DFT results

Crystal; Space group; Case; measured; Functional; Remark; Cell volume per atom [Å³/atom]
Sr2HfZrO6; P4/mcc; -0.75% biaxial strain in the (001) plane; -; GGA-PBE; -; 13.9
orthorhombic lanthanum manganite (LaMnO3); Pnma; -0.8% biaxial strain in the (001) plane; unstrained LaMnO3 (Pnma): volume = 12.24 Å³/atom (298 K, diffraction); r²SCAN; -; 11.9
hexagonal tin (Sn); P63/mmc; -; Sn (I41/amd): volume = 27.06 Å³/atom (298 K, diffraction); LDA; -; 34.3
hexagonal AgNa5Te3; P-62m; -; -; LDA; -; 30.2
trigonal Mo4SeTe7; P3m1; +0.5% biaxial strain in the (0001) plane; -; rev-vdW-DF2; -; 24.9
La2ScAlO6; C2/m; -; -; r²SCAN; -; 12.1
tetragonal zirconia; -; -; volume = 11.13 Å³/atom (diffraction); r²SCAN; -; 11.3
YAg4In; F-43m; -; -; PET-MAD-S 1.6 (machine-learned potential); -; 20.1
anatase titanium dioxide; I41/amd; -; volume = 12.01 Å³/atom (diffraction); GGA-PBEsol; -; 11.3
tetragonal Hf3PbSr2O9; P4/mmm; -; -; GGA-PBE; -; 14.2
BaSr2O3; P-3m1; -; -; GGA-PBEsol; -; 18.1
orthorhombic Pt3IrMo4; Pmm2; -0.75% biaxial strain in the (001) plane; -; PET-MAD-S 1.6 (machine-learned potential); -; 14.9
monoclinic ZnCoO2; Cm; -; -; MACE-MPA-0 (machine-learned potential); -; 12.4
BiSb; R3m; -; -; r²SCAN; -; 34.1
stannite HgCu2SiTe4; I-42m; -; -; r²SCAN; -; 28.0
trigonal selenium; -; -1.6% biaxial strain in the (0001) plane; unstrained Se (P3121): volume = 26.10 Å³/atom (diffraction); PBE+D3(BJ); -; 23.8
tetragonal ZrTiN2; P4/mmm; -; -; revTPSS; -; 10.9
orthorhombic SnGe; F222; -; -; SevenNet-l3i5 (machine-learned potential); -; 24.0
orthorhombic Zr2CaBaO6; Imm2; -; -; MACE-MPA-0 (machine-learned potential); -; 14.5
CdZnS2; Pmn21; -; -; WC; -; 21.8
Ta2ZrC3; Immm; -; -; GGA-PBEsol; -; 11.5
Pu2C3-type lanthanum sesquicarbide; -; -; volume = 17.14 Å³/atom (diffraction); r²SCAN; -; 17.2
monoclinic BST50 (BaSrTi2O6); Cm; -1.5% uniaxial strain along [010]; -; SevenNet-0+D3(BJ) (machine-learned potential); -; 12.5
β-tin-type indium antimonide; I-4m2; -; InSb (F-43m): volume = 34.12 Å³/atom (diffraction); GGA-PBEsol; -; 26.4
rhombohedral La2RuBiO6; R3; -; -; PET-OMat-S (machine-learned potential); doubtful: the cell's symmetry or starting geometry may have kept it from a lower structure; 15.1
orthorhombic Al4PAs3; Amm2; -0.8% biaxial strain in the (001) plane; -; GGA-PBE; -; 22.6
Ti3VC2N2; Cm; -; -; PW91; -; 9.7
clausthalite (lead selenide); -; -; volume = 28.45 Å³/atom (120 K, diffraction); LAK; -; 31.3
orthorhombic ZrW3Se8; Pmm2; -; -; rev-vdW-DF2; -; 21.9
cubic SnPdSc; F-43m; -; -; GGA-PBEsol; -; 21.1
tetragonal CaNa2H2Cl2; P4/mmm; -; -; PET-MAD-S 1.6+D3(BJ) (machine-learned potential); -; 23.0
orthorhombic Zn5CdS6; Amm2; -; -; SevenNet-0+D3(BJ) (machine-learned potential); -; 21.8